DFT results

Calculations on Cd2Zn2SeS3 (C2) with HISS yield a lowest q = 0 optical phonon frequency ν_opt (minus sign if imaginary) of 67.49 cm-1. With DFT-LDA, we obtain for zinc-blende BeO a one-third of the trace of the high-frequency dielectric tensor of 3.100, a n∞ (orientational average) of 1.761 and a signed birefringence (nε − nω) of 0.000. In the lab, BeO (P63mc) shows an electronic permittivity of 2.9 (square of refractive index), a refractive index of 1.724 (at 589 nm) and a size of the birefringence of 0.014 (single crystal). Calculations on Ru2Pd4NiPtGe4 (I-42m) with HSE06 hybrid DFT yield a cell volume per atom of 15.0 Å^3/atom. Calculations on LaPt3Cu2 (P6/mmm) with MACE-MPA-0 (machine-learned potential) yield a cell volume per atom of 17.7 Å^3/atom. Calculations on Zr3Se4Te2 (P-3m1) with rVV10 yield a DOS within ~0.2 eV of EF of 0.228 states/eV per atom. With WC, we obtain for RuB (Immm) (remark: doubtful: it includes the strain energy of another functional's geometry) a ΔE (vs. P-6m2 phase) of 21.50 meV per atom. With mBEEF, we obtain for Ir2MnGa (P4/mmm) (at the lattice parameters of Ir2ZnGa) a magnetization M of 1.06 μB/atom. Calculations on Cu2Ga2Te3S (C2) with HSE06 hybrid DFT yield a crystallographic density Dx of 5.604 g/cc, a mean nearest-neighbor separation of 2.434 angstrom, an a of 12.95 angstrom, a b-axis length of 5.910 angstrom, a lattice parameter c of 5.876 angstrom and a conventional unit-cell parameter β of 116.1 degrees. With HSEsol, we obtain for ordered Ta0.5Nb0.5 (Cmme) a lowest q = 0 optical phonon frequency ν_opt (minus sign if imaginary) of 66.28 cm-1. With AM05, we obtain for MnCo2Pd (P4mm) a DOS within ~0.2 eV of EF of 0.787 states/eV per atom, a Fermi velocity averaged over the Fermi surface of 2.947 10⁵ m/s, a degree of spin polarisation around EF of -38.68 % and a largest atomic spin magnetic moment of 3.394 μB. Calculations on Pb2SnSTe2 (P3m1) (at 1.5 GPa) with DFT (PBEsol) yield a lowest q = 0 optical phonon frequency ν_opt (minus sign if imaginary) of 49.52 cm-1. Calculations on Cs2SnF3Br (I4mm) with r2SCAN meta-GGA yield a one-third of the trace of the high-frequency dielectric tensor of 2.621, a n∞ (orientational average) of 1.619 and a signed birefringence (nε − nω) of -0.069. Calculations on RuAl7 (Fmmm) with DFT-LDA yield a cell volume per atom of 14.7 Å^3/atom. Calculations on chalcopyrite AgAlS2 (I-42d) ((110) biaxial strain, ε = -1.2%) with HSE06 hybrid DFT yield a calculated smallest direct gap of 3.223 eV, a ΔE vs. the undeformed cell of 2.072 meV per atom and an average of the two in-plane principal stresses (tension taken as positive) of -1.266 GPa. Experimentally, unstrained AgAlS2 (I-42d) has a band gap of 3.13 eV (single crystal, room-temperature gap). Calculations on Mg2AsCl (P4/mmm) with DFT (PBEsol) yield an elastic constant C33 of 152.2 GPa, an elastic constant C44 of 35.66 GPa, a Poisson's ratio from the Hill-averaged bulk and shear moduli of 0.240, a longitudinal sound speed in the polycrystalline material of 5.565 km s⁻¹, a S-wave velocity of the polycrystalline material of 3.255 km s⁻¹ and a Debye characteristic temperature from elastic data of 395.7 K. With r2SCAN meta-GGA, we obtain for KLiSe6At2 (R3) a directional harmonic mean hole mass ⟨1/mh*⟩⁻¹ of 0.622 m0. With DFT (PBEsol), we obtain for Co2ZnSn (Fm-3m) a heat of formation of -0.06 eV/atom. With rev-vdW-DF2, we obtain for GaS (R-3m) (remark: doubtful: two programs disagree under rev-vdW-DF2) a lattice thermal conductivity κL along c at 300 K of 2.305 W m⁻¹ K⁻¹. Experimentally, GaS (P63/mmc) has a thermal conductivity of 10 W/(m K) (single crystal, in the basal plane, 295 K, steady-state heat flow). With r2SCAN meta-GGA, we obtain for Ca2BN2I (R-3m) a cell volume per atom of 20.2 Å^3/atom. With Hartree-Fock, we obtain for CsK3Au2Bi2 (Pm) a compression modulus of 13 GPa. Calculations on magnetite (Fe3O4) (Fd-3m) (-1.5% uniaxial strain along [001]) with r²SCAN+rVV10 yield a DOS within ~0.4 eV of EF of 0.464 states/eV per atom, a degree of spin polarisation around EF of -99.82 %, a largest atomic spin magnetic moment of 3.953 μB, a ΔE vs. the undeformed cell of 0.985 meV per atom and a σ (uniaxial, tension positive) of -1.946 GPa. In the lab, unstrained Fe3O4 (Fd-3m) shows an ordered moment of 3.6 μB (single crystal, for Fe, 298 K, B (octahedral) site, possibly 1.2% Ti, room temperature uncertain). Calculations on TaW3 (P2/m) with PBEsol+SOC (remark: doubtful: it includes the strain energy of another functional's geometry) yield a heat of formation of -0.07 eV/atom. Calculations on Li3GaP2O8 (C2/m) with r2SCAN meta-GGA (remark: without LO-TO splitting) yield a maximum zone-center phonon frequency (no LO-TO splitting) of 1194 cm-1. With r2SCAN meta-GGA, we obtain for SrI2 (P-62m) a one-third of the trace of the high-frequency dielectric tensor of 4.155, a n∞ (orientational average) of 2.038 and a signed birefringence (nε − nω) of -0.020. When SrI2 (Pbca) is measured, the refractive index is 2.05 (at 435 nm, Eu-doped).